HSE06 run on chalcopyrite copper gallium diselenide, (110) facet, d_slab = 5.9 Å finished: calculated Eg^dir = 1.811 eV [observed: bulk CuGaSe2 (I-42d): band gap 1.68 eV (bulk)]
HSE06@PBE run on SiGe [C2/m] finished: calculated Eg^dir = 1.402 eV
LDA run on AsSbSeTe₂ [R3m], sheet, N = 3 layers finished: calculated Eg^dir = 0.487 eV
PBE0@PBE run on TaGaC₂ [R3m], (112̄0) facet, d_slab = 5.2 Å finished: calculated Eg^dir = 2.145 eV
r2SCAN run on ZnCd₃O₄ [C2/m], (010) facet, d_slab = 6.6 Å finished: calculated Eg^dir = 0.170 eV [observed: bulk ZnCd3O4 (alloy, Fm-3m): optical gap 2.8 eV]
optB88-vdW run on SnBiSbTe4 [R3m], sheet, 1 layer finished: calculated Eg^dir = 0.949 eV
HSE06@PBE run on Al2GaP2As [Imm2], (010) surface, 17.6 Å film finished: calculated Eg^dir = 2.260 eV
r2SCAN run on ZnPbO₂ [P4mm], sheet, 1-layer slab finished: calculated Eg^dir = 3.668 eV